Simulation summary

When K3Sb (Fm-3m) is measured, the band gap is 1.4 eV (cubic, p-type). When cubic K3Sb is calculated with HSEsol, the computed band gap Eg is 1.46 eV.
We ran PBE on tetragonal MnFeNi6 in #123 (ε_biax = +1.5% in the (100) plane) (remark: doubtful) and found that its strain component in the direction normal to (100) is -1.739 %.
We ran PBE+D3(BJ) on rhombohedral ordered NaGaSe1.5Te0.5 in #160 and found that its E_f is -0.14 eV atom⁻¹.
When cubic Li2SmNd in #225 is calculated with PET-OMat-S (machine-learned potential), the atomic volume is 27.6 A^3/atom.
When monoclinic Sn4Si3C in #6 is calculated with PBE, the computed band gap Eg is 0.00 eV.
Experiment gives Pd (Fm-3m) a volume of 14.75 Å³/atom (diffraction). We ran AM05 on dhcp Pd and found that its atomic volume is 14.5 A^3/atom.
When rhombohedral TaNbMo3Mn in #160 is calculated with MACE-MPA-0 (machine-learned potential), the lowest optical phonon frequency at Γ (imaginary shown as negative) is 101.3 cm-1.
When Mn (I-43m) is measured, the volume is 12.20 Å³/atom (diffraction). When hcp Mn is calculated with MACE-MPA-0 (machine-learned potential), the atomic volume is 11.0 A^3/atom.
We ran rev-vdW-DF2 on HfPtS4 in P2/m and found that its computed smallest valence-to-conduction band gap at the same k-point is 0.923 eV.
We ran PBEsol on AlB2-type HfB2 (remark: without LO-TO splitting) and found that its highest phonon wavenumber at q = 0 (without LO–TO splitting) is 820 cm-1.
We ran PBE on Ca3Al2N4 in C2/c (+2% uniaxial strain along [001], other dimensions held) and found that its strain energy is 2.689 meV atom⁻¹ and its σ (uniaxial, tension positive) is 3.291 GPa.
We ran SevenNet-0 (machine-learned potential) on monoclinic PtPdNi2Ge4 in #6 and found that its bulk modulus B0 is 135 GPa.
We ran PBE on CoAu2Cu3 in P2/m (-0.5% biaxial strain in the (001) plane) and found that its d_max from Cu to its first coordination shell is 2.761 Å and its strain component in the direction normal to (001) is 0.373 %.
We ran PET-MAD-S 1.6 (machine-learned potential) on monoclinic Ba4P2FCl in #12 and found that its atomic volume is 32.9 A^3/atom.
When rhombohedral ZnSnO3 in #155 (ε_biax = +2.4% in the (0001) plane) is calculated with PBE (remark: doubtful), the strain energy is 12.27 meV atom⁻¹.
When tetragonal ordered AgAl0.5Ga0.5S2 in #82 is calculated with PET-MAD-S 1.6 (machine-learned potential), the single-crystal elastic constant C44 is 26.61 GPa, the Poisson's ratio (Voigt–Reuss–Hill average) is 0.353, the longitudinal sound speed in the polycrystalline material is 4.586 km/s, the polycrystalline transverse sound velocity is 2.188 km/s and the Debye temperature from elastic constants is 263.8 K.
When monoclinic BiSbO4 in #14 is calculated with SevenNet-0 (machine-learned potential), the E_f is -1.33 eV atom⁻¹.
We ran PBE on trigonal Cu2ZnSiO4 in #164 and found that its mean density of states in a window of roughly ±0.2 eV centred on EF is 0.371 states/eV per atom and its highest spin moment of any atom is 0.000 Bohr magnetons.
We ran PBEsol on IrCuAl2 in P4/mmm (remark: without LO-TO splitting) and found that its highest phonon wavenumber at q = 0 (without LO–TO splitting) is 344 cm-1.
In experiments on GeO2 (rutile, P42/mnm) at ambient pressure, the band gap is 4.68 eV. We ran r²SCANh on rutile GeO2 in P42/mnm (at 5 GPa) and found that its computed smallest valence-to-conduction band gap at the same k-point is 3.565 eV.
When monoclinic ordered In0.25Ga0.25Al0.5N in #6 (ε_biax = +2.25% in the (010) plane) is calculated with PBEsol, the atomic volume is 12.2 A^3/atom.
When WVO4 in Pc (on the lattice of TiVO4) is calculated with r2SCAN (remark: doubtful: the average over energy may be far from the value at the Fermi level itself, and can even change the other way), the mean density of states in a window of roughly ±0.4 eV centred on EF is 0.399 states/eV per atom.
We ran PBE on PbSiGe2 in P-4m2 (on the lattice of SnSiGe2) and found that its bulk modulus B0 is 63 GPa.
When trigonal CuBiAsCl in #156 is calculated with revPBE+D3 (remark: doubtful: it includes the strain energy of another functional's geometry), the E_f is -0.17 eV atom⁻¹.